DFT results

## titania-II
HSE06 results
computed band gap: 4.2 eV
experiment: TiO2 (Pbcn): band gap = 3.18 eV (powder, nanostructure, valence-loss EELS and UV-VIS diffuse reflectance)

## 1T-titanium diselenide
HSE06+D3(BJ) results
computed band gap: 0.0 eV
experiment: band gap = 0.07 eV

## LaFAt2 in R3m
HISS results
computed band gap: 3.4 eV

## powellite (calcium molybdate)
HSE06 results
computed band gap: 5.0 eV
experiment: band gap = 3.79 eV (tetragonal scheelite, powder, UV-vis diffuse reflectance)

## 1T-hafnium disulphide, at p = 4 GPa
DD-PBE0 results
computed band gap: 1.1 eV
experiment: HfS2 (P-3m1) at ambient pressure: band gap = 1.96 eV (indirect)

## monoclinic Ag4SrBa3Se6 in Cm, (100)-plane biaxial strain: -1%
PBEsol results
computed band gap: 1.0 eV

## half-Heusler PtHfGe, uniaxial strain ε = +2.4% along [001]
LDA (VWN) results
remark: doubtful: the result may owe much to the strain of another method's geometry
computed band gap: 0.9 eV

## RaCd2Bi2 in P-3m1
PBEsol results
computed band gap: 0.0 eV

## cubic AuPt6Sb in Fm-3m
SCAN results
computed band gap: 0.0 eV

## ZnSiPSb in Cc, -1.5% biaxial strain in the (001) plane
HSE06 results
computed band gap: 1.5 eV

## orthorhombic Ba2GeO4 (barium orthogermanate) in Ama2
HSE06 results
computed band gap: 5.3 eV

## orthorhombic PdSr3As4 in Immm, (001)-plane biaxial strain: +1.2%
SOGGA results
computed band gap: 0.0 eV

## orthorhombic AlB2N3 in Imm2
HSE06 results
computed band gap: 4.5 eV

## tetragonal RuTaHf2 in P4/mmm
OFR2 results
computed band gap: 0.0 eV

## orthorhombic PbO (lead monoxide) in Pmn21
evGW@r2SCAN results
computed band gap: 2.3 eV
experiment: PbO (α, P4/nmm): band gap = 1.96 eV (direct)

## monoclinic Ta2ScLaO8 in C2, (100)-plane biaxial strain: -2%
GW (G0W0 from HSE06) results
computed band gap: 6.0 eV

## tetragonal Au2NbTa in P4/mmm, at the lattice parameters of TaNbPd2
MS0 results
computed band gap: 0.0 eV

## NaAgGa2Te4 in I-4, -2.25% biaxial strain in the (001) plane, other dimensions held
PBEsol results
computed band gap: 0.9 eV

## NaCl-type radium selenide
DD-r2SCANH results
computed band gap: 3.8 eV

## monoclinic Ti3ZrHf2N6 in C2/m
PBEsol results
remark: doubtful: it relaxed to a cell whose proportions differ from the given one's by over 8%
computed band gap: 0.0 eV

## wurtzite CdSe in P63mc, +1% biaxial strain in the (10-10) plane
LDA results
computed band gap: 0.3 eV
experiment: unstrained CdSe (hexagonal, P63mc): band gap = 1.7 eV

## monoclinic HfBaAs2O8 in C2/m
DD-r2SCANH results
computed band gap: 8.0 eV

## monoclinic Sn3Ba2O8 in C2/m
PBEsol results
computed band gap: 2.2 eV

## trigonal AlGa2BP4 in P3m1, (10-10)-plane biaxial strain: -1.5%
DSH results
computed band gap: 1.3 eV